Simulation summary

crystal, space group, system, theory, volume [Å³ per atom], lab value
zirconium nitride (ZrN), "P63/mmc, hexagonal", -, GGA-PBEsol, 12.3, ZrN (Fm-3m): volume 11.99 Å³/atom (diffraction)
Al2GaN3, "Immm, orthorhombic", -, LDA, 8.5, -
Li2NbO6Ta, "R-3, rhombohedral", +0.8% [1-100] uniaxial strain, MACE-MPA-0 (machine-learned potential), 11.1, -
AuIn, Cmmm, at 6 GPa, LDA, 18.5, -
Li, Im-3m, started as bcc, GGA-PBEsol, 20.3, "volume 21.61 Å³/atom (293 K, diffraction)"
orthorhombic lanthanum tantalate, -, -1.5% equibiaxial strain in (001), GGA-PBE, 13.8, unstrained LaTaO4 (Cmc21): volume 13.72 Å³/atom (diffraction)
α-titanium, "P63/mmc, hexagonal", +1.5% [1-100] uniaxial strain, GGA-PBE, 17.5, unstrained Ti (P63/mmc): volume 17.66 Å³/atom (diffraction)
Mo2Se3Te, "P3m1, trigonal", -, SevenNet-0+D3(BJ) (machine-learned potential), 21.2, -